Within r2SCAN, Al$_{5}$NP$_{4}$ (Imm2, No. 44) is found to have a calculated band gap E$_{g}$ of 0.89 eV.
Rb$_{2}$I$_{2}$Br$_{3}$Cl (R3m, No. 160) was studied in SG4, where its speed of sound (longitudinal, polycrystalline) equals 1.754 km s⁻¹, its transverse wave speed c$_{T}$ in a polycrystalline solid equals 0.909 km s⁻¹ and its θ$_{D}$ from elastic constants equals 91.05 K.
BaPdO3 (P63mc) was studied in evGW@r2SCAN, where its calculated lowest direct bandgap equals 4.067 eV.
Within PBEsol, Li2GeSSe2 (Cmc21) is found to have a bulk elastic modulus of 32 GPa.
Within PET-OMat-S (machine-learned potential), TaTiMoRh (P4mm, No. 99) is found to have an average volume per atom of 16.0 Å3/atom.
Li$_{2}$Mg$_{2}$AsP (P-4m2, No. 115) (1/1 superlattice) was studied in PET-OMAD-S (machine-learned potential), where its formation energy equals -0.75 eV/atom.
Within PBEsol+DMFT, NbSi2 (Cmcm) is found to have a highest long-lived on-site d-electron moment in the paramagnetic (PM) phase of 0.075 μ_B, an instantaneous d-shell moment (maximum over sites) of 1.705 μ_B and a quasi-particle mass in units of the bare band mass of 1.060.
Within r2SCAN, lautite (CuAsS) (Pnma, No. 62) is found to have a crystal density of 4.898 g cm⁻³, an average nearest-neighbour interatomic distance of 2.271 angstrom, an a-axis length of 11.34 angstrom, a unit cell dimension b of 3.770 angstrom, a length of lattice vector c of 5.407 angstrom and an average S-site bond length (4 nearest neighbors) of 2.281 angstrom. In experiments on CuAsS (Pnma), a = 11.347, b = 3.753, c = 5.453 Å (298 K, diffraction, on the paper's own axes). In experiments on CuAsS (lautite, Pna21), the density is 4.9 g/cm³ (measured).
Within PBEsol, KTlSSe (I212121) is found to have a formation energy of -0.61 eV/atom.
Within MS0, MgCdBe$_{4}$Te$_{6}$ (P3m1, No. 156) (remark: doubtful: it includes the strain energy of another functional's geometry) is found to have a formation energy of -0.48 eV/atom.
Hf$_{7}$ZrAl$_{4}$ (Cm, No. 8) was studied in r2SCAN, where its crystal density equals 9.861 g cm⁻³, its average nearest-neighbour interatomic distance equals 2.955 angstrom, its a-axis length equals 10.86 angstrom, its unit cell dimension b equals 9.499 angstrom, its length of lattice vector c equals 5.453 angstrom and its angle between the a and c axes of the conventional cell equals 119.9 °.
Zr2Fe2Al (Immm) was studied in LDA (remark: doubtful: it includes the strain energy of another functional's geometry), where its formation energy equals -0.41 eV/atom.
Mg$_{2}$Zn$_{4}$S$_{2}$TeSe$_{3}$ (C2, No. 5) was studied in MN12-SX, where its calculated lowest direct bandgap equals 2.462 eV.
Within PBEsol, HfZr$_{2}$TiN$_{2}$ (Pm, No. 6) (remark: without LO-TO splitting) is found to have an ω$_{max}$(Γ) of 575 1/cm.
Within PBEsol, NbMo$_{2}$AlC$_{2}$ (P6$_{3}$/mmc, No. 194) (remark: without LO-TO splitting) is found to have an ω$_{max}$(Γ) of 699 1/cm.
InAl$_{3}$P$_{3}$Sb (Amm2, No. 38) was studied in PET-OMat-S (machine-learned potential), where its θ$_{D}$ from elastic constants equals 350.6 K.
SrHg2Mg2 (I4/mmm) was studied in PBEsol, where its formation energy equals -0.42 eV/atom.
Within r2SCAN, Na2NiZnO4 (P2/m) (-1.2% uniaxial strain along [100]) is found to have an average volume per atom of 10.0 Å3/atom.
Within HSE06, Zn$_{3}$Al (C2/m, No. 12) (+2% biaxial strain parallel to (010)) is found to have an electronic density of states near the Fermi level (within about 0.2 eV) of 0.280 states/eV per atom.
B2 ScAg (Pm-3m, No. 221) was studied in PBEsol, where its a-axis length equals 3.383 angstrom, its crystal density equals 6.553 g cm⁻³, its average nearest-neighbour interatomic distance equals 2.930 angstrom and its average distance from Ag to its 8 nearest neighbors equals 2.930 angstrom. In the lab, it shows a = 3.412 Å (diffraction).
Within PBEsol, La$_{2}$GaSn$_{2}$Ge (P-6m2, No. 187) is found to have an average volume per atom of 25.7 Å3/atom.
Within MACE-MPA-0 (machine-learned potential), MoFe4 (I4/m) is found to have a stiffness matrix element C44 of 109.0 GPa, a ν$_{H}$ of 0.333, a speed of sound (longitudinal, polycrystalline) of 5.886 km s⁻¹, a transverse wave speed c$_{T}$ in a polycrystalline solid of 2.945 km s⁻¹ and a θ$_{D}$ from elastic constants of 424.0 K.
wurtzite MgSe (-1.2% biaxial strain parallel to (10-10)) was studied in r2SCAN, where its length of lattice vector c equals 6.724 angstrom, its crystal density equals 3.314 g cm⁻³, its average nearest-neighbour interatomic distance equals 2.560 angstrom, its minimum first-shell coordination distance d$_{min}$ of Se equals 2.560 angstrom, its maximum first-shell Se–neighbour separation r$_{max}$ equals 2.567 angstrom and its lattice strain Δd/d$_{0}$ of the (10-10) planes equals 1.227 %. Measurements on unstrained MgSe (hexagonal, P63mc) find a = 4.145, c = 6.723 Å. Measurements on unstrained MgSe (phase not stated) find a density of 4.21 g/cm³.
W$_{2}$IrNi (Pmm2, No. 25) (ε_[100] = -1.5%, uniaxial) was studied in r2SCAN, where its electronic density of states near the Fermi level (within about 0.2 eV) equals 0.620 states/eV per atom, its avg. Fermi velocity v$_{F}$ equals 4.406 10⁵ m/s, its energy difference ΔE with respect to the unstrained lattice equals 4.850 meV atom⁻¹ and its applied uniaxial stress (σ > 0 for tension) equals -7.548 GPa.
Within OFR2, hexagonal MoP (ε_[1-100] = +2.4%, uniaxial) is found to have an electronic density of states near the Fermi level (within about 0.2 eV) of 0.423 states/eV per atom, an avg. Fermi velocity v$_{F}$ of 5.768 10⁵ m/s, an energy difference ΔE with respect to the unstrained lattice of 6.861 meV atom⁻¹ and an applied uniaxial stress (σ > 0 for tension) of 6.563 GPa.
AgGePSe (R3m) was studied in r2SCAN, where its softest optical mode frequency at q = 0 (negative if unstable) equals 29.52 1/cm.
Sr$_{3}$Ca$_{3}$Pt$_{3}$Ag$_{2}$Au (C2, No. 5) (+2.4% biaxial strain parallel to (100)) was studied in N12, where its average volume per atom equals 26.8 Å3/atom.
CuPO$_{2}$ (I-42d, No. 122) (using the CuBO$_{2}$ cell parameters) was studied in PBEsol (remark: without LO-TO splitting), where its ω$_{max}$(Γ) equals 672 1/cm.
CoRh$_{2}$In (Fm-3m, No. 225) was studied in r2SCAN, where its formation energy equals -0.17 eV/atom.
Sr$_{2}$TlTaO$_{6}$ (C2/m, No. 12) was studied in HSE06, where its calculated lowest direct bandgap equals 3.910 eV.
Ga$_{4}$PAsSb$_{2}$ (P3m1, No. 156) was studied in PET-OMat-S (machine-learned potential), where its formation energy equals -0.20 eV/atom.
CaMg$_{2}$Cd$_{2}$ (I4/mmm, No. 139) was studied in HSE06, where its calculated band gap E$_{g}$ equals 0.00 eV.